Computed values

compound	space group	system	theory	remark	result	experiment
Au2 Co1 Sn1	C2/m	at 0.5 GPa	DFT (PBEsol)	-	N(E) within ~0.2 eV of EF 0.977 states/eV per atom; ⟨vF⟩ 2.779 10⁵ m/s; spin polarization ratio near the Fermi energy -70.16 %; largest local magnetic moment (spin contribution) 1.715 Bohr magnetons	-
Cd1 S2 Sn1	P4/nmm	-	DFT-LDA	-	N(E) within ~0.2 eV of EF 0.215 states/eV per atom	-
Ge2 Ti1 Zr1	R-3m	-	DFT (PBE)	-	N(E) within ~0.2 eV of EF 0.271 states/eV per atom	-
L21-TiNi2Al	-	-	DFT-LDA	-	N(E) within ~0.2 eV of EF 0.844 states/eV per atom; ⟨vF⟩ 2.891 10⁵ m/s	-
As1 B1 Fe1 Ni1	Pm	at 6 GPa	revPBE	-	N(E) within ~0.2 eV of EF 0.532 states/eV per atom; spin polarization ratio near the Fermi energy -25.38 %; largest local magnetic moment (spin contribution) 0.929 Bohr magnetons	-
Nb3 W3 Zn4	Amm2	-	DFT (PBE)	-	N(E) within ~0.2 eV of EF 0.395 states/eV per atom	-
Bi1 Li2	Fd-3m	-	TPSS	-	N(E) within ~0.2 eV of EF 0.520 states/eV per atom	-
Mo1 Pt2 W1	Pm	+4.5% uniaxial strain along [001]	DFT (PBEsol)	-	N(E) within ~0.2 eV of EF 0.758 states/eV per atom; strain energy 25.99 meV atom⁻¹; axial stress under uniaxial loading (tensile positive) 10.80 GPa	-
C54 TiSi2	Fddd	-	WC	-	N(E) within ~0.2 eV of EF 0.355 states/eV per atom	-
TiNbCo4	F-43m	-	revPBE	doubtful: the cell isn't fully relaxed	N(E) within ~0.2 eV of EF 1.441 states/eV per atom; spin polarization ratio near the Fermi energy -20.58 %; largest local magnetic moment (spin contribution) 0.501 Bohr magnetons	-
hcp Hf	-	-	DFT (PBEsol)	-	N(E) within ~0.2 eV of EF 0.818 states/eV per atom; ⟨vF⟩ 3.524 10⁵ m/s	-
PtPd2NiSi4	Pm	+3% biaxial strain in the (001) plane, other dimensions held	DFT (PBE)	-	N(E) within ~0.2 eV of EF 0.271 states/eV per atom	-
Co2 Fe3 Ni1	P4/mmm	-3.6% biaxial strain in the (001) plane, other dimensions held	r2SCAN meta-GGA	-	N(E) within ~0.2 eV of EF 0.815 states/eV per atom; spin polarization ratio near the Fermi energy -66.55 %; largest local magnetic moment (spin contribution) 2.902 Bohr magnetons	-
As1 Ga1 In2 N2	Imm2	-	revPBE+D3(BJ)	-	N(E) within ~0.2 eV of EF 0.159 states/eV per atom	-
As1 Bi2 Ga2 In1	Cm	-	SCAN	-	N(E) within ~0.2 eV of EF 0.088 states/eV per atom	-
C3 Hf4 N1	R-3m	+1% biaxial strain in the (0001) plane, other dimensions held	AM05	-	N(E) within ~0.2 eV of EF 0.148 states/eV per atom	-
Fe1 Mn1 Pd1 Pt1	Cmmm	on the lattice of MnFePtNi	AM05	-	N(E) within ~0.2 eV of EF 1.506 states/eV per atom; spin polarization ratio near the Fermi energy 12.34 %; largest local magnetic moment (spin contribution) 2.708 Bohr magnetons	-
ZrMoS4	P-6m2	-	rSCAN	doubtful	N(E) within ~0.2 eV of EF 0.140 states/eV per atom	-
Ag1 As1 Se2	R-3m	at 1 GPa	DFT (PBEsol)	-	N(E) within ~0.2 eV of EF 0.162 states/eV per atom; ⟨vF⟩ 5.212 10⁵ m/s	-
Cl2 N2 Sb1 V1	-	two-dimensional (2D) nanosheet	DFT (PBE)	-	N(E) within ~0.2 eV of EF 0.378 states/eV per atom	-
SbGaSe2Te	Cm	+1% biaxial strain in the (100) plane	PBE+D3	doubtful	N(E) within ~0.2 eV of EF 0.165 states/eV per atom	-
half-Heusler LuPtBi	-	-	DFT (PBE)	-	N(E) within ~0.2 eV of EF 0.088 states/eV per atom	-
TiVSnS6	-	sheet	r2SCAN meta-GGA	-	N(E) within ~0.2 eV of EF 0.425 states/eV per atom	-
Mo1 N2 Zr1	R-3m	-	r2SCAN meta-GGA	-	N(E) within ~0.2 eV of EF 0.513 states/eV per atom; ⟨vF⟩ 4.845 10⁵ m/s	-
IrAl	P3m1	-	DFT (PBE)	-	N(E) within ~0.2 eV of EF 0.519 states/eV per atom	-
Heusler Co2FeIn	Fm-3m	-	LAK	doubtful	N(E) within ~0.2 eV of EF 0.617 states/eV per atom; spin polarization ratio near the Fermi energy -51.60 %	-
Pt1 Ru5	P-6m2	+1.5% biaxial strain in the (0001) plane	DFT (PBE)	-	N(E) within ~0.2 eV of EF 0.990 states/eV per atom; strain energy 11.06 meV atom⁻¹; mean biaxial stress (tension positive) 8.288 GPa	-
Ba2FeTaO6	P4/mmm	-1.2% uniaxial strain along [100]	DFT (PBE)	not the ground state	N(E) within ~0.2 eV of EF 0.232 states/eV per atom; spin polarization ratio near the Fermi energy -57.36 %; largest local magnetic moment (spin contribution) 3.532 Bohr magnetons; strain energy 1.653 meV atom⁻¹; axial stress under uniaxial loading (tensile positive) -2.950 GPa	-
Hg1 Mn1 Se1 Te1	P3m1	-	MS2	not the ground state	N(E) within ~0.2 eV of EF 0.062 states/eV per atom; spin polarization ratio near the Fermi energy 58.98 %; largest local magnetic moment (spin contribution) 4.370 Bohr magnetons	-
C5 Hf4 W1	R-3m	+0.8% uniaxial strain along [0001]	LDA (VWN)	-	N(E) within ~0.2 eV of EF 0.208 states/eV per atom	-
S2 Se2 Sn1 W1	P2/m	at 2 GPa	rev-vdW-DF2	-	N(E) within ~0.2 eV of EF 0.410 states/eV per atom	-
Heusler Ni2MnIn	-	-2.4% biaxial strain in the (001) plane	optB86b-vdW	-	N(E) within ~0.2 eV of EF 0.722 states/eV per atom; ⟨vF⟩ 4.240 10⁵ m/s; spin polarization ratio near the Fermi energy -36.73 %; largest local magnetic moment (spin contribution) 3.503 Bohr magnetons	unstrained Ni2MnIn (Fm-3m): ordered moment 3.7 μB (for Mn, 15 K, XMCD)